crystal; symmetry; system; experimental value; theory; remark; result
Hf₅N₆Zr; P31m, #157; -; -; DFT (PBE); -; density of states N(E) averaged over approximately EF ± 0.4 eV 0.250 states/eV per atom
TiGeSb; -; (100) film, about 7 Å thick, with Bi for the outermost Sb; -; DFT (PBE); -; work function Φ 4.05 eV
I₅Pb₂Rb; I4/mcm, #140; point defect Se_I (4-fold site), 10% Se; -; DFT (PBEsol); -; "lattice parameter along the a axis 8.685 Å; c-axis length 15.97 Å; average bond length at the dopant site (4 nearest neighbors) 3.078 Å; relative change in mean atomic volume -0.842 %"
BaPtSb; P-6m2, #187; -; -; DFT (r2SCAN); -; atomic volume 29.8 Å³/atom
AlGa₂N₃; I-4m2, #119; point defect Mg_Al, 1 in 5; AlGa2N3 (alloy, P63mc): band gap 4.09 eV (film, photoluminescence peak); DFT (PBEsol); -; "calculated largest gap near EF 2.381 eV; calculated E_LUMO − E_HOMO 0.000 eV"
FeGe₂Ru₃Zn₂; I4mm, #107; -; -; DFT (PBE); -; net spin moment 0.30 μ_B/atom
Cs₂I₆Sn double perovskite(111) surface; -; 7.0 Å film; Cs2I6Sn (Fm-3m): ionisation energy 5.94 eV (powder, 300 K, UPS); revPBE+D3(BJ); -; E_vac − E_VBM 5.45 eV
ordered Ga₀.₇₅Al₀.₂₅N; P3m1, #156; point defect O_N (site 3 of 4), 1 in 16; -; DFT (PBE); -; substitutional energy -0.77 eV
BiSb₃Te₆; Cm, #8; -; -; PBE+D3(BJ); -; "lattice parameter along the a axis 7.455 Å; b lattice parameter 4.299 Å; c-axis length 20.09 Å"
ordered AlAs₀.₂₅P₀.₇₅; P-43m, #215; -; -; DFT (PBE); -; "empirically estimated Vickers hardness 6.832 GPa; longitudinal sound speed in the polycrystalline material 7.226 km/s; polycrystalline transverse sound velocity 4.121 km/s; Debye temperature (elastic) 490.5 K"
In₃Pd₂(0001) surface; P-3m1, #164; 11.3 Å film; -; DFT (PBE); -; "average nearest-neighbor distance 2.785 Å; film thickness (nucleus to nucleus) 9.589 Å; minimum distance between any two atoms 2.752 Å"
ordered Ga₀.₅Al₀.₅N(010) surface; Cm, #8; 7.9 Å film; -; HSE06@PBE; -; calculated Eg^dir 3.355 eV
SrLa; P-6m2; (11-20) surface, 7.7 Å film; -; DFT (PBEsol); -; "average nearest-neighbor distance 3.535 Å; film thickness (nucleus to nucleus) 6.372 Å; minimum distance between any two atoms 3.242 Å"
Si₇Sn₅; Cm, #8; point defect As_Si (site 2 of 7), 14.3% As; -; DFT (r2SCAN); -; density of states N(E) averaged over approximately EF ± 0.4 eV 0.239 states/eV per atom
GaIn₂SSe₂; Cm, #8; -; -; PBE+D3(BJ); -; average nearest-neighbor distance around In (CN = 4) 2.648 Å
PdSn4; Ccce; -; -; DFT (PBEsol); -; density of states N(E) averaged over approximately EF ± 0.2 eV 0.330 states/eV per atom
Cd₃Sc(0001) surface; P6₃/mmc, #194; 7.4 Å film; -; optB88-vdW; doubtful: it includes the strain energy of another functional's geometry; surface energy γ 1.10 J/m^2
Ca3MgSe4; Pm-3m; -; -; DFT (LDA); -; bulk modulus K 57 GPa
AsGa(110) surface; -; 16.3 Å film; electron affinity 4.07 eV (single crystal, (110) face, photoelectric threshold minus gap); HSE06@PBE; -; electron affinity 4.00 eV
TiTaSi4; F222; -; -; PET-OMAD-S (machine-learned potential); -; formation energy -0.63 eV per atom
monoclinic Ag₂CO₃(001) surface; -; 4.9 Å film; -; DFT (r2SCAN); -; "average nearest-neighbor distance 1.557 Å; film thickness (nucleus to nucleus) 3.380 Å; minimum distance between any two atoms 1.270 Å"
Al₃Ir(111) surface; Pm-3m, #221; 13.3 Å film; -; DFT (PBE); doubtful: it includes the strain energy of another functional's geometry; surface energy γ 0.80 J/m^2
C₂NNbZr₂; P-3m1, #164; point defect W_Nb, 1 in 4; -; DFT (LDA); -; density of states N(E) averaged over approximately EF ± 0.4 eV 0.272 states/eV per atom
HfS₂Se₂Sn; P2/m, #10; two-dimensional structure, 1 layer; -; r2SCAN+D3(BJ); -; E_vac − E_VBM 6.46 eV
NaCl-type HK(110) surface; -; 11.9 Å film; -; DFT (PBEsol); -; surface energy γ 0.33 J/m^2
Br₆Cl₆KRb₃Se₂; R3m, #160; point defect Sb_Se (site 2 of 2), 1 in 4; -; PBE+D3(BJ); -; "lattice parameter along the a axis 7.324 Å; c-axis length 35.47 Å; average bond length at the dopant site (6 nearest neighbors) 2.605 Å; relative change in mean atomic volume 1.254 %"
AsHg₃ISSe₃; P6₃mc, #186; -; -; HSE06@PBE; -; calculated band-gap energy 2.07 eV
AgCoCu; P3m1, #156; -; -; DFT (PBEsol); not the ground state; "density of states N(E) averaged over approximately EF ± 0.2 eV 0.862 states/eV per atom; average Fermi velocity 3.693 10⁵ m/s; spin polarization P close to the Fermi level -64.05 %; maximum local spin moment 1.677 μB"
AuBr; P42/ncm; sheet, 1 layer; -; PBE+D3; doubtful; hole effective mass mh* harmonically averaged over directions 0.774 m_e
CNTi₂; P4/mmm, #123; -; -; DFT (LDA); -; "density of states N(E) averaged over approximately EF ± 0.2 eV 0.312 states/eV per atom; average Fermi velocity 5.998 10⁵ m/s"
Al₃NbTi₂(10-10) surface; P-3m1, #164; 3.9 Å film; -; DFT (PBEsol); -; surface energy γ 2.07 J/m^2
orthorhombic GeMgN₂(100) surface; Pna2₁, #33; 11.0 Å film; -; HSE06@PBE; -; E_vac − E_VBM 5.75 eV